Simulation summary

Compound & Symmetry & Method & Computed E$_g$ [eV] & measured \\
\hline
Sn3GeTe4 & R3m & HSE06 & 0.33 & - \\
CsGaS$_2$-mC16 & - & HSE06 & 4.29 & - \\
Na$_2$GeTeO$_6$ & R3, no. 146 & HSE06 & 5.04 & - \\
BeAl$_2$SiN$_4$ & I$\bar{4}$2m, no. 121 & HSE06 & 4.69 & - \\
Ca$_2$CdAs$_2$ & Cmc2$_1$, no. 36 & HSE06 & 1.63 & band gap = 1.0 eV (UV/vis absorption) \\
Pd$_2$PtCd & Cmmm, no. 65 & r²SCAN & 0.00 & - \\
AgPd$_3$S$_4$ & P4$_2$/m, no. 84 & r²SCAN & 0.00 & - \\
Ba$_8$Ag$_7$SnTe$_8$F$_8$ & F222, no. 22 & HSE06 & 0.69 & - \\
K$_3$(SH)S & P2$_1$/c, no. 14 & r2SCAN+rVV10 & 2.23 & - \\
Ag2CdGeS4 & Pmn21 & HSE06 & 1.76 & Ag2CdGeS4 (orthorhombic, Pna2_1, Pna21): band gap = 2.32 eV \\
Ce$_4$AsS$_3$ & I4/mmm, no. 139 & PBEsol & 0.00 & - \\
Mo2O4(P2O7) & Pnma & HSE06 & 4.22 & - \\
LiMg$_6$ScO$_8$ & P4/mmm, no. 123 & HSE06 & 6.00 & - \\
HgCd$_2$Se$_2$S & Imm2, no. 44 & HSE06 & 1.09 & - \\
Zn3MnS4 & P3m1 & HSE06 & 3.44 & - \\
byströmite (MgSb$_2$O$_6$) & - & HSE06 & 3.17 & band gap = 4.05 eV (powder, UV-vis diffuse reflectance) \\